Task: estimate the optB86b-vdW result for trigonal WReS₄ in P3̄m1.
Answer: volume 18 Å³ per atom

Q: What does PBEsol give for rock-salt aluminium nitride?
A: The volume is 8 Å³ per atom.
When AlN (P63mc) is measured, the volume is 10.43 Å³/atom (diffraction).

Q: What does SevenNet-0 (machine-learned potential) give for rhombohedral LaFeO3 in R-3c?
A: The volume is 13 Å³ per atom.
As measured, LaFeO3 (Pnma) has a volume of 12.11 Å³/atom (diffraction).

Q: What does PBEsol give for SrTiSi2 in Pmc21 (at 2 GPa)?
A: The volume is 21 Å³ per atom.

Q: What does PET-MAD-S 1.6+D3(BJ) (machine-learned potential) give for YScAlN3 in P2/c (at 5 GPa)?
A: The volume is 11 Å³ per atom.

Task: estimate the r²SCAN result for rutile tin(IV) oxide in P4₂/mnm (+0.75% [100] uniaxial strain).
Answer: volume 12 Å³ per atom
Experiment gives unstrained SnO2 (P42/mnm) a volume of 11.91 Å³/atom (diffraction).

Task: estimate the PBE+U result for K2CrMnF10 in Pmc21.
Answer: volume 16 Å³ per atom

Q: What does r²SCAN give for orthorhombic LuAlZrO₅ in Amm2 (under 6 GPa pressure)?
A: The volume is 13 Å³ per atom.